Simulation summary

SnSiC (space group P$\bar{3}$m1, #164), uniaxial ε_[1$\bar{1}$00] = +3%, ε$_⊥$ = 0 by HSE06 → frequency of the lowest Γ-point optical mode (negative values denote imaginary frequencies) 77.65 cm^-1
CsRbCa2Bi2 (space group P4mm) by MACE-MPA-0 (machine-learned potential) → atomic volume 43.7 A^3/atom
TiVGe (space group Pmm2) by PBEsol → B$_0$ 160 GPa
MnPd$_2$Pb (space group Fm$\bar{3}$m, #225) by HSE06 → atomic volume 17.5 A^3/atom
ordered Cs$_{0.5}$Rb$_{0.5}$CaAs (space group P4mm, #99) by r²SCAN → frequency of the lowest Γ-point optical mode (negative values denote imaginary frequencies) 46.31 cm^-1, κ$_l$,avg (300 K) 1.468 W/mK, lattice thermal conductivity κ$_⊥$ (normal to c) at 300 K 1.883 W/mK, c-axis component of the lattice thermal conductivity tensor at 300 K 0.639 W/mK, Tr(κ$_L$)/3 at 300 K with zero isotopic mass variance 1.488 W/mK
FrAgF$_5$ (space group C2/m, #12) by PBEsol → Θ$_D$ (elastic) 153.0 K
FrRuCl$_4$F$_2$ (space group P$\bar{1}$, #2) by LDA (remark: not the ground state; doubtful: it includes the strain energy of another functional's geometry) → mixing energy relative to FrRuF$_6$ and FrRuCl$_6$ in the R$\bar{3}$ structure 20.39 meV atom⁻¹
spinel trihafnium tetranitride by DD-r2SCANH → calculated direct band gap 2.149 eV [experiment: Hf3N4 (I-43d): band gap 1.8 eV (at an unstated temperature, by x-ray absorption and emission)]
L12 PtPd$_3$ (space group Pm$\bar{3}$m, #221), (001)-plane biaxial strain: -3% by EAM (force field) → frequency of the lowest Γ-point optical mode (negative values denote imaginary frequencies) 103.8 cm^-1
TiNi$_2$Si$_2$ (space group P4/mbm, #127) by PET-OMat-S (machine-learned potential) → formation enthalpy -0.51 eV atom⁻¹
MoPt$_3$Al$_2$ (space group P4/mmm, #123), lattice parameters set to MoRu$_3$Al$_2$ values by r²SCAN → DOS within ~0.2 eV of E$_F$ 0.528 states/eV per atom, DOS spin polarization near E$_F$ 15.75 %, largest atomic spin magnetic moment 0.384 μ_B
SrLu$_2$S$_4$ (space group Fd$\bar{3}$m, #227) by r²SCAN → static dielectric constant 11.7
NaLuTe$_2$ (space group R$\bar{3}$m, #166) by r²SCAN → electron effective mass 0.44 m0
Sc$_3$In$_3$GaN$_7$ (space group R3m, #160) by LDA → electron effective mass 0.29 m0
AuGeTe$_4$ (space group C2/m, #12), (010)-plane biaxial strain: +1.2% by PBEsol → atomic volume 26.2 A^3/atom
MnCo$_2$Sn$_3$ (space group Cmmm, #65), (100)-plane biaxial strain: +2% by PBEsol → atomic volume 17.5 A^3/atom